Calculated properties

Rh2LaB2C [I4/mmm, No. 139]; DFT-r2SCAN; density of states within about 0.2 eV of the Fermi level 0.338 states/eV per atom
LaRbO2 [R-3m, No. 166]; HSEsol; computed smallest direct gap 4.752 eV
alpha-Ti [P63/mmc], at 10 GPa; DFT-PBE; volume 16.1 Å³/atom; vs experimental value: Ti (P63/mmc) at ambient pressure: volume 17.64 Å³/atom (diffraction)
rock salt SrO, biaxially strained by +1% in the (111) plane; DFT-PBEsol; volume 17.1 Å³/atom; vs experimental value: unstrained SrO (Fm-3m): volume 17.18 Å³/atom (diffraction)
NaSbF6 [Fm-3m, No. 225], at 3 GPa; DFT-r2SCAN (remark: doubtful); hole mass (harmonic mean over directions) 4.029 m_e
WNbSi4 [P4/mmm, No. 123]; DFT-r2SCAN; lowest optical phonon at the zone centre (negative if imaginary) 168.8 cm⁻¹
cubic ZnIn2S4 [Fd-3m]; DFT (LDA); computed band gap 1.06 eV; vs experimental value: band gap 2.4 eV (spinel, 80 K, photoluminescence and resonant Raman)
Mo3WN4 [P-6m2, No. 187]; DFT-r2SCAN; lowest optical phonon at the zone centre (negative if imaginary) 108.8 cm⁻¹